{"formula": "Au3CaCu4O12", "sg": "Im-3, #204", "xc": "r2SCAN meta-GGA", "shear modulus G [GPa]": 76, "Young's modulus [GPa]": 202}
{"formula": "Al2CuNaSi", "sg": "P4/nmm, #129", "xc": "r2SCAN meta-GGA", "shear modulus G [GPa]": 33.4, "Young's modulus [GPa]": 83.1}
{"formula": "MgNiPt4Zn4", "sg": "Pm, #6", "xc": "r2SCAN meta-GGA", "shear modulus G [GPa]": 68, "Young's modulus [GPa]": 180}
{"formula": "N3TaTh", "sg": "R3c, #161", "xc": "r2SCAN meta-GGA", "shear modulus G [GPa]": 83.7, "Young's modulus [GPa]": 221}
{"formula": "ordered Ga0.2Al0.8N", "sg": "R3m, #160", "xc": "r2SCAN+rVV10", "shear modulus G [GPa]": 128, "Young's modulus [GPa]": 318}
{"formula": "Sm2MgSiO6", "sg": "P21/c", "xc": "r2SCAN meta-GGA", "shear modulus G [GPa]": 110, "Young's modulus [GPa]": 273}
{"formula": "La2MgN5SiY", "sg": "P-1, #2", "xc": "r2SCAN+rVV10", "shear modulus G [GPa]": 78, "Young's modulus [GPa]": 197}
{"formula": "CoTe3", "sg": "P2/m", "xc": "r2SCAN+rVV10", "shear modulus G [GPa]": 23, "Young's modulus [GPa]": 59}
{"formula": "CoNi16O32Si7", "sg": "P-43m, #215", "xc": "r2SCAN+U", "shear modulus G [GPa]": 105, "Young's modulus [GPa]": 273}
{"formula": "CsMgP", "sg": "P4/nmm, #129", "xc": "r2SCAN+rVV10", "shear modulus G [GPa]": 21, "Young's modulus [GPa]": 51}
{"formula": "AlFe4HSiTi2", "sg": "Pmmm, #47", "xc": "r2SCAN meta-GGA", "shear modulus G [GPa]": 155, "Young's modulus [GPa]": 377}
{"formula": "ThGeTe", "sg": "I4/mmm", "xc": "r2SCAN meta-GGA", "shear modulus G [GPa]": 46, "Young's modulus [GPa]": 115}
{"formula": "CsC4Bi2Se", "sg": "P2/m", "xc": "r2SCAN meta-GGA", "shear modulus G [GPa]": 25, "Young's modulus [GPa]": 63}
{"formula": "MgRe2N4", "sg": "P63/mmc", "xc": "r2SCAN meta-GGA", "shear modulus G [GPa]": 56, "Young's modulus [GPa]": 153}
{"formula": "MgH2", "sg": "Fm-3m", "xc": "r2SCAN meta-GGA", "shear modulus G [GPa]": 23, "Young's modulus [GPa]": 62}
{"formula": "BaFHgKSSe", "sg": "Pmmn, #59", "xc": "r2SCAN+rVV10", "shear modulus G [GPa]": 19, "Young's modulus [GPa]": 51}
{"formula": "iron monosilicide", "sg": "Pnma, #62", "xc": "r2SCAN meta-GGA", "shear modulus G [GPa]": 95, "Young's modulus [GPa]": 238, "experimental value": "FeSi (P213): shear modulus 116.5 GPa (ultrasonic interferometry with synchrotron X-rays), Young's modulus 310 GPa"}
{"formula": "ZrCuSiAs-type AsLaOZn", "xc": "r2SCAN+rVV10", "shear modulus G [GPa]": 45, "Young's modulus [GPa]": 113}
{"formula": "K3TeF", "sg": "Pm-3m", "xc": "r2SCAN+rVV10", "shear modulus G [GPa]": 17, "Young's modulus [GPa]": 41}
{"formula": "Nb4CoGa", "sg": "P4/nbm", "xc": "r2SCAN meta-GGA", "shear modulus G [GPa]": 86, "Young's modulus [GPa]": 222}
{"formula": "Be2CuN5P2", "sg": "Cmc2_1, #36", "xc": "r2SCAN meta-GGA", "shear modulus G [GPa]": 150, "Young's modulus [GPa]": 368}
{"formula": "CaCu2La2Zn4", "sg": "Cmmm, #65", "xc": "DFT (PBEsol)", "shear modulus G [GPa]": 22, "Young's modulus [GPa]": 59}
{"formula": "O6TeY2", "sg": "P2_12_12_1, #19", "xc": "r2SCAN meta-GGA", "shear modulus G [GPa]": 68, "Young's modulus [GPa]": 175}
{"formula": "Hf3AsS3", "sg": "P63/m", "xc": "r2SCAN meta-GGA", "shear modulus G [GPa]": 42, "Young's modulus [GPa]": 105}